Computed values

Q: What does G0W0 from HSE06 give for Cs2MgGe3Se8 [P212121] (on the r2SCAN+rVV10 structure)?
A: The theoretical band-gap energy is 3.3 eV.
Experiment gives Cs2MgGe3Se8 (P212121) a band gap of 2.04 eV (orthorhombic).

Q: What does HSEsol give for CsYCdSe$_3$ [#63]?
A: The formation energy from the elements is -1.6 eV per atom.

Q: What does RPBE give for lanthanum nickel dicarbide [#38]?
A: The average volume per atom is 14 Å^3/atom.

Q: What does DFT-PBE give for Li$_2$In$_2$SiS$_6$ [#9]?
A: The average volume per atom is 23 Å^3/atom.
Measurements on Li2In2SiS6 (Cc) find a volume of 21.87 Å³/atom (296 K, diffraction).